First-principles data

| formula | symmetry | case | theory | remark | atomic volume [Å³/atom] | experiment |
|---|---|---|---|---|---|---|
| monoclinic Zn₃Cd₃S₅Se | Cm | (001) plane strained biaxially by -0.5% | PBEsol | - | 22.2 | - |
| tetragonal Ag₃Cu₂Au₃ | P4̄m2 | (001) plane strained biaxially by +1.5% | PBE | - | 16.6 | - |
| orthorhombic ordered PbZr₀.₅Ti₀.₅O₃ | Amm2 | - | MACE-MPA-0 (machine-learned potential) | - | 14.4 | - |
| antiferrodistortive TiSrO₃ | - | uniaxial [001] strain of +3% | rigid-ion Morse (force field) | doubtful | 12.2 | unstrained TiSrO3 (I4/mcm): volume 11.84 Å³/atom (diffraction) |